MgGeN2 in R3m by r2SCAN meta-GGA → V/N 11.9 A^3/atom
trigonal HfN2Zn in P3m1, No. 156 by PBEsol on HSE06 bands + spin-orbit coupling → one-third of the trace of the electron mobility tensor at 300 K 27.11 cm² V⁻¹ s⁻¹, mobility of electrons within the basal plane at T = 300 K 33.43 cm² V⁻¹ s⁻¹, 300 K electron mobility along the crystallographic c-axis 14.45 cm² V⁻¹ s⁻¹, direction-averaged hole drift mobility at 300 K 126.0 cm² V⁻¹ s⁻¹, μh,ab (300 K) 158.4 cm² V⁻¹ s⁻¹, μh (∥ c, 300 K) 61.29 cm² V⁻¹ s⁻¹
TiOs2Pb in Fm-3m by HISS → V/N 15.8 A^3/atom
trigonal CoGe2Hf2Pd in P3m1, No. 156 by HISS+SOC → computed E_gap 0.00 eV
triclinic AlBa2Ga3O8 in P1, No. 1 by DFT (PBEsol) → conduction-band effective mass 0.39 m_0
cubic GaMgNbOs in F-43m, No. 216 by HSE06 hybrid DFT → computed lowest direct band-gap energy E_dir 1.436 eV
tetragonal Ge2MgPdSr in I-4m2, No. 119 by HSE06 hybrid DFT → computed E_gap 0.00 eV
Ta3Ru in P4/mmm by DFT (PBEsol) → incompressibility 245 GPa
Mo2CrS2Se4 in P3m1, -2% biaxial strain in the (0001) plane by rVV10 (remark: not the ground state; doubtful) → V/N 19.7 A^3/atom
cubic CuHfNi4 in F-43m, No. 216 by DFT (PBEsol) → ΔEf -0.38 eV/atom
monoclinic S5TeZn6 in Cm, No. 8 by HISS → computed E_gap 2.27 eV
tetragonal AlInP2 in I-42d, No. 122, biaxially strained by +3% in the (001) plane by LAK → computed E_gap 2.05 eV; vs measured: Al0.5In0.5P (alloy, F-43m): smallest direct gap = 2.69 eV (film, 5 K)
trigonal CsGeP in P3m1, No. 156 by DFT (PBEsol) (remark: doubtful: the gap is so narrow that the bands may be inverted) → reciprocal of the direction-averaged inverse hole effective mass 0.263 m_0
rhombohedral Cl6MgV in R-3, No. 148, at the lattice parameters of MgCrCl6 by DFT (PBEsol) → near-Fermi-level density of states (DOS, window half-width ≈ 0.2 eV) 0.645 states/eV per atom, spin polarization ratio near the Fermi energy 100 %, maximum local spin moment 1.016 μ_B
tetragonal Cu2LaZn2 in I4/mmm, No. 139, biaxially strained by +3% in the (110) plane by HSE06 hybrid DFT → lowest zone-centre optic mode frequency (negative when imaginary) 92.21 1/cm
cubic GeNbRh in F-43m, No. 216 by RPA@r2SCAN → ΔEf -0.60 eV/atom
orthorhombic GaMo6Ti in Amm2, No. 38 by PET-OMat-S (machine-learned potential) (remark: without LO-TO splitting) → highest-frequency Γ mode without LO–TO splitting 277 1/cm
orthorhombic Ga2Zr in Cmcm, No. 63 by HSE06 hybrid DFT → computed E_gap 0.00 eV
trigonal F2HK3 in P-3m1, No. 164 by HSE06 hybrid DFT → conduction-band effective mass 0.55 m_0
orthorhombic CdPbSe4Sn2 in Pmmm, No. 47 by DFT-LDA (remark: without LO-TO splitting) → highest-frequency Γ mode without LO–TO splitting 148 1/cm
γ-InSe in R3m, No. 160, uniaxially strained by +3% along [1-100] by HSE06+D3(BJ) → computed E_gap 0.91 eV; vs measured: unstrained InSe (γ, R3m): band gap = 1.29 eV
cubic F6ScY in Fm-3m, No. 225, at the lattice parameters of YGaF6 by r2SCAN meta-GGA → computed lowest direct band-gap energy E_dir 8.160 eV
SbAsP6 in R3 by DFT-LDA (remark: doubtful: it includes the strain energy of another functional's geometry) → ΔEf 0.11 eV/atom
monoclinic SSeSnZn in P2/m, No. 10 by DFT (PBEsol) → incompressibility 70 GPa
chalcopyrite As2SiZn by DFT (PBEsol) → V/N 21.3 A^3/atom
trigonal BaCu2GeS4 in P3_121, No. 152, pressurized to 2 GPa by r2SCAN meta-GGA → lowest zone-centre optic mode frequency (negative when imaginary) 48.94 1/cm, one-third of the trace of the high-frequency dielectric tensor 7.043, isotropically averaged refractive index n(λ → ∞) 2.654
tetragonal GeMg4Mn4Sn3 in I4mm, No. 107 by PET-OMat-S (machine-learned potential) → ΔEf -0.06 eV/atom
tetragonal In2PdRh in P4/mmm, No. 123 by DFT-LDA → computed E_gap 0.00 eV
tetragonal CuPtTi in P4/nmm, No. 129 by HSE06 hybrid DFT → ΔEf -0.67 eV/atom
tetragonal CoGaNi2 in P4/mmm, No. 123 by PBEsol+DMFT → largest long-lived d-shell local moment in the paramagnetic state 1.163 μ_B, largest instantaneous d-shell magnetic moment 1.666 μ_B, ratio of the quasiparticle effective mass to the band mass 3.041
cubic AlO6Pb2Ta in Fm-3m, No. 225, (001) in-plane biaxial strain of -3%, no out-of-plane cell relaxation by MS2 → computed lowest direct band-gap energy E_dir 2.486 eV
triclinic AsF6O2P in P-1, No. 2, pressurized to 4 GPa by HSE06+D3(BJ) → computed E_gap 7.54 eV